LiBaBi (P63/mmc) was studied in DFT-PBEsol (remark: doubtful), where its static dielectric constant ε_0 equals 31.2. Within MACE-MPA-0 (machine-learned potential), Bi1 I1 O2 Zn1 (No. 107) is found to have a formation energy of -1.19 eV/atom. Al2 Fe1 Ir2 Pd1 Ti2 (No. 115) ((001) in-plane biaxial strain of +2%) was studied in LAK, where its magnetization M equals 0.09 μB per atom. Cu1 O1 Sc1 Se1 (No. 129) was studied in DFT-r2SCAN, where its min. optical phonon freq. at Γ (imag. as negative) equals 60.30 cm-1, its average κ_L at room temperature equals 2.793 W/mK, its basal-plane (⊥ c) lattice thermal conductivity at room temperature equals 3.765 W/mK, its lattice contribution to the c-axis thermal conductivity at room temperature equals 0.849 W/mK and its mean phonon thermal conductivity κ_ph at room temperature, excluding phonon-isotope scattering equals 2.801 W/mK. Within DFT-PBEsol, La4Pt4Sb3As (Imm2) is found to have an average volume per atom of 23.9 A^3/atom. rock-salt TaC (Fm-3m) (+3% uniaxial strain along [111]) was studied in DFT-HSE06, where its calculated VBM–CBM gap equals 0.00 eV. Within DFT-PBEsol, Au1 Cu1 Zn1 Zr1 (No. 216) is found to have a formation energy of -0.36 eV/atom. Within DFT-PBEsol, Ag1 Sb1 Sn1 (No. 26) is found to have a DOS within ~0.4 eV of E_F of 0.393 states/eV per atom, a largest normal-mode wavenumber at the simulation cell's Brillouin-zone center of 122.1 cm-1, a polarization-averaged intraband plasma energy of 6.530 eV and a direction-averaged ρλ of 12.23 10⁻¹⁶ Ω m². Within r²SCAN+rVV10, defect chalcopyrite MnGa₂S₄ is found to have a largest atomic spin magnetic moment of 4.333 μB. Au1 K1 S1 (No. 63) was studied in DFT-r2SCAN, where its formation energy equals -0.88 eV/atom. Within SG4, Ge2 Pt1 (No. 58) is found to have an average volume per atom of 17.3 A^3/atom. In the lab, Ge2 Pt1 (Pnnm) shows a volume of 17.39 Å³/atom (diffraction). zinc blende GaAs (No. 216) was studied in GFN1-xTB (tight binding) (remark: without LO-TO splitting), where its highest optical phonon frequency at Γ equals 213 cm-1. As measured, it has a highest zone-centre phonon of 267.5 cm⁻¹ (zone-centre TO phonon). Ge5 Si7 (No. 156) (constrained to the Sn₅Si₇ lattice) was studied in DFT-PBEsol, where its calculated VBM–CBM gap equals 0.00 eV. Within DFT-HSE06, Li1 Pt2 Y1 (No. 139) is found to have a DOS within ~0.2 eV of E_F of 0.268 states/eV per atom and an average band velocity magnitude at E_F of 8.796 10⁵ m/s. Within DFT-PBEsol, Li2 Pb1 S3 (No. 44) is found to have an average volume per atom of 22.5 A^3/atom. Within r²SCAN+D3(BJ), Se4 Sn3 Te2 (No. 156) (at 2 GPa) (remark: without LO-TO splitting) is found to have a highest optical phonon frequency at Γ of 246 cm-1.